Calculated properties

When ordered Ge2.5Si0.5N4 (F-43m, #216) (+1.5% uniaxial strain along [001], other dimensions held) is calculated with HSE06@PBE, the calculated VBM–CBM gap is 2.9 eV.

We ran r²SCAN on PbSiC2 (R3m) and found that its calculated VBM–CBM gap is 0.7 eV.

When NiSnCl6 (R3, #146) is calculated with r2SCAN0, the calculated VBM–CBM gap is 5.0 eV.

We ran PW91 on Nb3VC2 (P3m1, #156) (+3.6% shear strain between [0001] and [11-20]) and found that its calculated VBM–CBM gap is 0.0 eV.

We ran r²SCAN on ordered Ge0.5Sn0.5O (P21/m, #11) and found that its calculated VBM–CBM gap is 0.4 eV.

We ran rSCAN on ordered KBr0.5I0.5 (P4/mmm, #123) (+2.25% shear strain between [100] and [001]) and found that its calculated VBM–CBM gap is 3.7 eV.

When PbGe (F-43m) (+1.6% uniaxial strain along [111], other dimensions held) is calculated with PBEsol, the calculated VBM–CBM gap is 0.0 eV.

When Li7Sn2 (Cmmm, #65) is calculated with LDA, the calculated VBM–CBM gap is 0.0 eV.

When β-Si3N4 (P63/m) (+0.5% biaxial strain in the (0001) plane) is calculated with r²SCAN, the calculated VBM–CBM gap is 5.0 eV. In the lab, unstrained Si3N4 (amorphous) shows a band gap of 5.0 eV (stoichiometric).

When Ba2ZnMoO6 (Fm-3m) (at 4 GPa) is calculated with HSE06, the calculated VBM–CBM gap is 3.6 eV.

When PbHgSTe (P4/mmm, #123) is calculated with PBE, the calculated VBM–CBM gap is 0.0 eV.

When Sr2ZrRuO6 (I4/m, #87) (+1% uniaxial strain along [100]) is calculated with LDA, the calculated VBM–CBM gap is 0.0 eV.

When CaCuP (P63/mmc) (+1.5% biaxial strain in the (0001) plane) is calculated with LDA, the calculated VBM–CBM gap is 0.0 eV. In the lab, CaCuP (hexagonal, planar Cu-P sheets, P63/mmc) shows a band gap of 0.9 eV (film, optical transmission and reflection).

We ran GW (G0W0 from PBE) on InAl2Sb3 (P3m1, #156) and found that its calculated VBM–CBM gap is 1.2 eV.

When Mg3CdF8 (Cmmm) (+1.5% uniaxial strain along [100]) is calculated with PBE0@PBE, the calculated VBM–CBM gap is 7.8 eV.

When LuAuGe (P63mc) (+1% uniaxial strain along [0001], other dimensions held) is calculated with PBEsol, the calculated VBM–CBM gap is 0.0 eV.

We ran PBEsol on ZnTe and found that its calculated VBM–CBM gap is 1.0 eV. As measured, it has a band gap of 2.26 eV (bulk).

We ran PBEsol on ordered Sn0.5Ge0.5 (Pmna, #53) (-0.5% biaxial strain in the (001) plane) and found that its calculated VBM–CBM gap is 0.0 eV.

We ran r²SCAN on W3MoGeSi7 (Pm) (-1% biaxial strain in the (010) plane) and found that its calculated VBM–CBM gap is 0.0 eV.

We ran HSE06@PBE on a sheet of ordered Sn0.5Ge0.5Se0.5Te0.5 and found that its calculated VBM–CBM gap is 0.8 eV.

We ran HSE06 on Ru4GeSi3 (R3) (+3% biaxial strain in the (0001) plane) (remark: doubtful) and found that its calculated VBM–CBM gap is 0.6 eV.

We ran PBEsol on YCu2PS2 (I4/mmm) and found that its calculated VBM–CBM gap is 0.0 eV.

When ScGaSe2Te (R3m) (on the lattice of AsGaSe2Te) is calculated with optB88-vdW (remark: doubtful: the gap is so narrow that the bands may be crossed or inverted), the calculated VBM–CBM gap is 0.1 eV.

When wurtzite BP (P63mc, #186) (-1% biaxial strain in the (0001) plane) is calculated with HSE06@PBE, the calculated VBM–CBM gap is 1.7 eV. Experiment gives unstrained BP (phase not stated) a band gap of 2.1 eV (approximate value).

When ordered Sc0.75In0.25N (R-3m, #166) (at 20 GPa) is calculated with vdW-DF-cx, the calculated VBM–CBM gap is 0.6 eV.

We ran GW (G0W0 from PBE) on Na2AuP (Cmcm, #63) and found that its calculated VBM–CBM gap is 0.6 eV.

We ran revTPSS on ordered Ge0.5Si0.5O2 (P21/c, #14) and found that its calculated VBM–CBM gap is 3.2 eV.

When LiNbO3-type ZnSnO3 (R3c) is calculated with B3LYP, the calculated VBM–CBM gap is 3.3 eV. Experimentally, it has a band gap of 3.4 eV.

We ran HSE06@PBE on low cristobalite (SiO2) (-1% uniaxial strain along [001]) and found that its calculated VBM–CBM gap is 7.4 eV. Experimentally, unstrained SiO2 (hexagonal, P3121) has a band gap of 8.9 eV (direct).

When BaSrZr2O6 (Imm2) (+2.4% uniaxial strain along [001]) is calculated with PBE, the calculated VBM–CBM gap is 3.4 eV.

When GaAl2N3 (P63mc, #186) (+3.6% shear strain between [1-100] and [0001]) is calculated with HSE06, the calculated VBM–CBM gap is 4.3 eV. As measured, GaAl2N3 (alloy, P63mc) has a band gap of 4.87 eV (film, optical transmittance and reflectance).

We ran HSE06@PBE on Y3AlO6 (R3, #146) and found that its calculated VBM–CBM gap is 6.4 eV.